Compound & Space group & Case & Method & Remark & Result & measured \\
\hline
AlC₂Sc₃ & P6₃/mmc & - & r2SCAN meta-GGA & - & formation energy per atom -0.48 eV/atom & - \\
GaHf₆Sb₂ & P6̄2m & - & DFT (PBEsol) & - & bulk modulus B_0 131 GPa & - \\
Ba₁₂CuPd₅ & C2/m & - & r²SCAN+rVV10 & - & volumetric mass density 4.57 g/cc; E_compound − E_competing phases 20 meV/atom; cohesive energy per atom 3.28 eV/atom; D(E_F) 0.59 per eV per atom & - \\
GeNiTi & Pnma & - & r2SCAN meta-GGA & - & magnetic moment 0.00 Bohr magnetons per atom & - \\
Ag₂GaInSe₂Te₂ (101) surface & C2 & - & r²SCAN+rVV10 & - & γ_surf 0.42 J m⁻² & - \\
HfSbSc & I4/mmm & - & r2SCAN meta-GGA & - & bulk modulus B_0 94 GPa & - \\
Ba₃O₈Ti₃ & Cmcm & spin polarization neglected & r2SCAN meta-GGA & - & computed E_gap 0.00 eV & - \\
olivine-type Ca₂Se₄Si & - & neutral Se monovacancy (V_{Se}), Se-rich regime & r2SCAN meta-GGA & - & defect formation enthalpy ΔH_f 2.98 eV & - \\
C₄N₅S₃ & P2₁/c & H interstitial (Hᵢ) & r²SCAN+rVV10, against HSE06's band edges & - & min(E_T − E_V, E_C − E_T) for the deepest defect level 0.13 eV; donor transition level below the conduction band minimum 0.13 eV; defect formation energy of interstitial hydrogen in the +1 charge state for E_F at the top of the valence band -0.06 eV & - \\
BiSb₂Te₄ & R3̄m & - & r²SCAN+rVV10 & - & volumetric mass density 6.96 g/cc; E_compound − E_competing phases 78 meV/atom; cohesive energy per atom 2.69 eV/atom; D(E_F) 0.49 per eV per atom & - \\
rock-salt zirconium carbide (100) surface & Fm3̄m & slab: large & r2SCAN meta-GGA & - & E_ad of O using r²SCAN -0.30 eV; E_ads of OH (r2SCAN) -0.10 eV; E_ads(O) − E_ads(OH) (r²SCAN) -0.20 eV & - \\
CaF₅Ga & C2/c & - & r2SCAN meta-GGA & - & magnetic moment 0.00 Bohr magnetons per atom & - \\
sodium bismuth sulfide & R3̄m & - & HSE06 hybrid DFT & - & computed minimum vertical gap between the valence and conduction bands 2.23 eV; computed E_g^SOC 1.49 eV & NaBiS2 (alloy, Fm-3m): band gap 1.4 eV (nanostructure, optical absorption) \\
CuFe₃Hf₂ & P6₃/mmc & - & r2SCAN meta-GGA & - & average volume per atom 14.4 Å3/atom & - \\
SrSeO4 & P21/c & - & HSE06 hybrid DFT & - & computed E_gap 5.95 eV & - \\
AlO₄Ru & P2₁/c & Si interstitial (Siᵢ) & r2SCAN meta-GGA & may include the filling of a band, with the framework broken & Si binding energy (one added atom) 6.06 eV & - \\